DFT results

Compound; Symmetry; System; Theory; Atomic volume [Å³/atom]; experimental value
BiSb3O8; C2, no. 5; +2% biaxial strain in the (001) plane; PET-OMAD-S (machine-learned potential); 13.2; -
Al3NP2; Imm2, no. 44; -; PBEsol+D3(BJ); 16.3; -
TiCr5; C2/m, no. 12; -; HISS; 11.7; -
Sc3WZn2; P4/mmm, no. 123; -; PET-OMat-S (machine-learned potential); 18.8; -
As5AlN3P3; P3m1, no. 156; -; TM; 19.6; -
InAlN2; R-3m; -; GGA-PBEsol; 10.4; -
TiRhAs; F-43m; -; HSE; 16.5; TiRhAs (Pnma): volume = 14.88 Å³/atom (diffraction)
AuAg3; P-6m2, no. 187; -; rSCAN; 17.5; -